Simulation summary

* tetragonal SrFeN in P4/nmm, tetragonal: DFT-HSE06 calculated band gap 0.00 eV
* Ga2AlNP2 in I-4m2, +3% uniaxial strain along [001], other dimensions held: DFT-HSE06 calculated band gap 1.30 eV
* monoclinic ordered TiGe$_{0.5}$Si$_{1.5}$ in C2, monoclinic: HSE03+SOC calculated band gap 0.00 eV
* tetragonal HfO$_2$ (hafnium dioxide) in P4$_2$/nmc, tetragonal, (001) biaxial strain, ε = -1.2%: Hartree-Fock calculated band gap 15.02 eV; vs observed: HfO2 (phase not stated): band gap 5.6 eV (approximate, gate dielectric)
* rhombohedral HfSi$_5$C$_6$ in R3, rhombohedral, (0001) biaxial strain, ε = +1.5%: DFT-HSE06 calculated band gap 2.18 eV
* hexagonal Ti$_6$ZnAs$_2$ in P$\bar{6}$2m, hexagonal: AM05 calculated band gap 0.00 eV
* ordered GeS0.5Se0.5Te in Imm2: DFT (LDA) calculated band gap 0.00 eV
* anti-CdI2-type dititanium monoxide, +1% uniaxial deformation along [1$\bar{1}$00]: DFT-r2SCAN calculated band gap 0.00 eV
* Hf3Si2 in P4/mbm: HSE03 calculated band gap 0.00 eV
* HgZn4Se2Te3 in R3m: DFT-HSE06 calculated band gap 0.65 eV
* ZnO in P63mc, +1% biaxial strain in the (11-20) plane: DFT-PBEsol calculated band gap 0.57 eV; vs observed: unstrained ZnO (hexagonal): band gap 3.3 eV (298 K, direct, approximate)
* triclinic Ca$_2$V$_2$O$_7$ (calcium pyrovanadate) in P$\bar{1}$, triclinic: DFT (LDA) calculated band gap 2.80 eV; vs observed: band gap 2.67 eV (powder, UV-visible absorption edge)
* stannite Cu$_2$HgSiTe$_4$, +3% biaxial strain parallel to (110), zero out-of-plane strain: OFR2 calculated band gap 0.00 eV
* Ca3AlN3 in P4/mmm, +2% uniaxial strain along [001]: DFT-r2SCAN calculated band gap 0.00 eV
* monoclinic Ga$_2$Al$_2$As$_3$Sb in C2, monoclinic: optB86b-vdW calculated band gap 0.69 eV
* orthorhombic NbRu$_3$RhAl$_3$ in Amm2, orthorhombic: DFT-HSE06 calculated band gap 0.00 eV
* orthorhombic Ba$_4$P$_2$O in Cmce, orthorhombic, (001) biaxial strain, ε = -1%: DFT-HSE06 calculated band gap 1.65 eV
* Ta$_2$AlC MAX phase, (10$\bar{1}$0) biaxial strain, ε = +1.2%: DFT-PBEsol calculated band gap 0.00 eV; vs observed: unstrained Ta2AlC (211 MAX phase, P63/mmc): band gap 0 eV (a metal, no gap)
* NbS2 in R3m, on the lattice of NbSe2: rVV10 calculated band gap 0.00 eV; vs observed: unstrained NbS2 (P63/mmc): band gap 0 eV (a metal, no gap)
* rhombohedral ordered Si$_{0.25}$Ge$_{0.75}$ in R3m, rhombohedral, (0001) biaxial strain, ε = -3%: DFT-HSE06 calculated band gap 0.76 eV
* cubic NaLiSe in F$\bar{4}$3m, cubic: DFT-HSE06 calculated band gap 3.52 eV
* SrNi2Zn3 in P6/mmm: DFT-HSE06 calculated band gap 0.00 eV
* orthorhombic NbWMo$_4$ in Cmm2, orthorhombic: HSE12 calculated band gap 0.00 eV
* monoclinic K$_2$GaAlO$_4$ in P2/m, monoclinic: HISS+SOC calculated band gap 6.73 eV
* orthorhombic MnO$_2$ (manganese(IV) oxide) in Pnnm, orthorhombic: OFR2 calculated band gap 0.00 eV; vs observed: MnO2 (β, P42/mnm): band gap 0.26 eV
* rhombohedral Ga$_3$B$_4$P$_7$ in R3m, rhombohedral, in the unit cell of Ga$_3$B$_4$As$_7$: DFT-HSE06 calculated band gap 1.52 eV
* Sr2RuGa in R3m, -1.5% biaxial strain in the (0001) plane: r2SCAN+rVV10 calculated band gap 0.00 eV
* hexagonal NbAl$_5$ in P6$_3$22, hexagonal: DFT (LDA) calculated band gap 0.00 eV
* monoclinic LiLaCoCu in C2, monoclinic: DFT-HSE06 calculated band gap 0.00 eV
* orthorhombic NiAg$_5$ in Cmmm, orthorhombic: DFT-HSE06 calculated band gap 0.00 eV
* orthorhombic Rb$_2$Na$_2$MgZn$_3$As$_4$ in Fmm2, orthorhombic: DSH calculated band gap 1.14 eV
* rhombohedral Mo$_3$Co$_3$Al$_2$ in R32, rhombohedral: DFT-HSE06 calculated band gap 0.00 eV